r²SCAN predicts that cubic ordered ZrSe0.75S0.25 (Pm-3m) has a mean atomic volume of 19.9 Å³ per atom.

PET-MAD-S 1.6 (machine-learned potential) predicts that tetragonal zirconium silicon selenide (ZrSiSe) (P4/nmm) has a mean atomic volume of 18.8 Å³ per atom. Experimentally, it has a volume of 18.30 Å³/atom (diffraction).